DFT results

HfRuGe [Pnma], -1% biaxial strain in the (100) plane / DFT (r2SCAN) / density of states within about 0.4 eV of the Fermi level: 0.366 states/eV per atom / energy relative to the unstrained cell: 4.245 meV/atom / mean in-plane stress, positive in tension: -4.055 GPa
W5Se8Te2 [P3m1] / rMS-RPBEl / density of states within about 0.4 eV of the Fermi level: 0.417 states/eV per atom
HfZrC$_2$ [P3m1] / DFT (r2SCAN) / density of states within about 0.4 eV of the Fermi level: 0.162 states/eV per atom / energy relative to the P63/mmc order: 13.14 meV/atom
Sr$_2$LaFe$_3$O$_9$ [P-3m1], -0.5% biaxial strain in the (0001) plane / DFT (r2SCAN) / density of states within about 0.4 eV of the Fermi level: 0.225 states/eV per atom / spin polarisation near the Fermi level: -12.37 % / largest spin moment on one atom: 3.472 μB / energy relative to the unstrained cell: 0.681 meV/atom / mean in-plane stress, positive in tension: -1.717 GPa; vs measured: unstrained Sr2LaFe3O9 (P-3c1): ordered moment 2.53 μB (for Fe, 5 K, neutron powder diffraction)
RhSb$_3$Se$_3$S$_5$ [Cm] / hybrid DFT (HSE06) / density of states within about 0.4 eV of the Fermi level: 0.313 states/eV per atom
SbS2 [Pa-3] / r2SCAN+D3(BJ) / density of states within about 0.4 eV of the Fermi level: 0.588 states/eV per atom / energy relative to the C2/m structure: 255.7 meV/atom
Hf$_2$Zr$_2$S$_5$Te$_3$ [Pm], -3.6% uniaxial strain along [001] / MS-PBEl / density of states within about 0.4 eV of the Fermi level: 0.157 states/eV per atom
Hf3CdC2 [P63/mmc] / DFT (r2SCAN) / density of states within about 0.4 eV of the Fermi level: 0.332 states/eV per atom
Zr$_2$S$_2$SeTe [P2$_1$/m] / BEEF-vdW / density of states within about 0.4 eV of the Fermi level: 0.198 states/eV per atom
Cs3RbIr2Cl2Br10 [Pmm2], at 4 GPa / DFT-PBEsol / density of states within about 0.4 eV of the Fermi level: 0.643 states/eV per atom
AgMg$_5$ [I4/mcm] / DFT-PBEsol / density of states within about 0.4 eV of the Fermi level: 0.386 states/eV per atom
Ni6PtGe4 [P3m1] / DFT-PBEsol / density of states within about 0.4 eV of the Fermi level: 0.580 states/eV per atom